Calculated properties

Ta2Br5Cl3 [Cm], neutral Li interstitial, 30-atom cell
functional: PBE+D3(BJ)
computed largest Eg near the Fermi energy: 0.728 eV
computed highest occupied to lowest unoccupied eigenvalue gap: 0.000 eV

MoWSSe₃ [P3m1, #156]
functional: PBE0
computed largest Eg near the Fermi energy: 1.915 eV
computed highest occupied to lowest unoccupied eigenvalue gap: 1.915 eV

Al₂GaScO₆ [R3, #146], neutral aluminum vacancy (site 1 of 2), 40 atoms per supercell
functional: rSCAN
computed largest Eg near the Fermi energy: 4.713 eV
computed highest occupied to lowest unoccupied eigenvalue gap: 0.113 eV

tetragonal ZrOS [P4/nmm, #129], neutral oxygen self-interstitial, 24 atoms per supercell
functional: PBE0@PBE
computed largest Eg near the Fermi energy: 2.802 eV
computed highest occupied to lowest unoccupied eigenvalue gap: 2.802 eV

SnZr₂Hf₂S₁₀ [P-3m1, #164]
functional: r²SCAN
computed largest Eg near the Fermi energy: 1.067 eV
computed highest occupied to lowest unoccupied eigenvalue gap: 1.067 eV

Si₆CN₇ [Pm, #6], large pair separation
functional: GGA-PBEsol
computed largest Eg near the Fermi energy: 2.861 eV
computed highest occupied to lowest unoccupied eigenvalue gap: 0.170 eV

Zn₃Be₂Se₂Te₃ [Cm, #8]
functional: GGA-PBE
computed largest Eg near the Fermi energy: 0.820 eV
computed highest occupied to lowest unoccupied eigenvalue gap: 0.820 eV

Pt₃InAgO₈ [R3m, #160]
functional: LAK
computed largest Eg near the Fermi energy: 1.174 eV
computed highest occupied to lowest unoccupied eigenvalue gap: 1.174 eV

SiGe5N8 [Pm], Ce substituting for Ge (site 5 of 5), 1 in 10
functional: revPBE
computed largest Eg near the Fermi energy: 1.422 eV
computed highest occupied to lowest unoccupied eigenvalue gap: 1.422 eV

WMoSe4 [P-6m2]
functional: r²SCAN
computed largest Eg near the Fermi energy: 0.895 eV
computed highest occupied to lowest unoccupied eigenvalue gap: 0.895 eV
expt.: Mo0.5W0.5Se2 (monolayer, P63/mmc): optical gap = 1.57 eV (monolayer, 300 K, photoluminescence)

BaTiO3 [Cmm2], N substituting for O (6-fold site), under +2.4% of biaxial strain in the (110) plane, 1 in 18
functional: HSE03
remark: doubtful
computed largest Eg near the Fermi energy: 2.124 eV
expt.: undoped BaTiO3 (tetragonal, P4mm): band gap = 3.3 eV

Zn₅MgO₆ [Cm, #8], neutral oxygen vacancy (site 3 of 6), 36 atoms per supercell
functional: HSE06
computed largest Eg near the Fermi energy: 2.877 eV
computed highest occupied to lowest unoccupied eigenvalue gap: 2.877 eV

LaCI, two-dimensional crystal
functional: GGA-PBEsol
computed largest Eg near the Fermi energy: 0.253 eV
computed highest occupied to lowest unoccupied eigenvalue gap: 0.000 eV

SnHfSe₄ [P-3m1, #164], sulfur incorporated on the selenium sublattice (next to 3 Hf), 1/16 substitution
functional: HSE06@PBE
computed largest Eg near the Fermi energy: 0.998 eV
computed highest occupied to lowest unoccupied eigenvalue gap: 0.998 eV

SnSi₃ [P3m1, #156]
functional: HSE06
computed largest Eg near the Fermi energy: 0.705 eV
computed highest occupied to lowest unoccupied eigenvalue gap: 0.705 eV

SnSi5N8 [Pm], neutral Sn interstitial, 28-atom cell
functional: SCAN
computed largest Eg near the Fermi energy: 1.785 eV
computed highest occupied to lowest unoccupied eigenvalue gap: 1.785 eV

LiO [P-62m, #189], neutral lithium vacancy (site 1 of 2), 36 atoms per supercell
functional: GGA-PBE
computed largest Eg near the Fermi energy: 2.173 eV
computed highest occupied to lowest unoccupied eigenvalue gap: 0.000 eV
expt.: undoped LiO (P63/mmc): optical gap = 3.0 eV (powder, 295 K, UV/Vis diffuse reflectance)

ScGe₂SbSe₅, two-dimensional crystal
functional: GGA-PBE
computed largest Eg near the Fermi energy: 0.772 eV
computed highest occupied to lowest unoccupied eigenvalue gap: 0.772 eV

SnSi₅ [I-4m2, #119], neutral silicon on the tin site, 30 atoms per supercell
functional: MS2
computed largest Eg near the Fermi energy: 0.847 eV
computed highest occupied to lowest unoccupied eigenvalue gap: 0.847 eV

NaLaW2O8 [C2]
functional: HSE06@PBE
computed largest Eg near the Fermi energy: 5.951 eV
computed highest occupied to lowest unoccupied eigenvalue gap: 5.951 eV
expt.: NaLaW2O8 (I41/a): optical gap = 4.07 eV (powder, UV absorption spectroscopy)

Mg₂PbS₃O₁₂ [P6₃/m, #176], neutral magnesium vacancy, 36 atoms per supercell
functional: GGA-PBE
computed largest Eg near the Fermi energy: 4.126 eV
computed highest occupied to lowest unoccupied eigenvalue gap: 1.070 eV

α-cristobalite SiO₂, neutral silicon vacancy, 24 atoms per supercell
functional: PBE0@PBE
computed largest Eg near the Fermi energy: 3.788 eV
computed highest occupied to lowest unoccupied eigenvalue gap: 2.516 eV
cell spin magnetic moment: 4 μB
largest on-site spin moment: 0.561 μB
expt.: undoped SiO2 (amorphous, fused silica): band gap = 9.0 eV (298 K)

HfGeO₄ [Cmmm, #65]
functional: GGA-PBEsol
computed largest Eg near the Fermi energy: 1.259 eV
computed highest occupied to lowest unoccupied eigenvalue gap: 1.259 eV

CrF₂ [P2₁/c, #14], with -1.2% equibiaxial strain applied parallel to (100)
functional: GGA-PBE
computed largest Eg near the Fermi energy: 0.955 eV
computed highest occupied to lowest unoccupied eigenvalue gap: 0.955 eV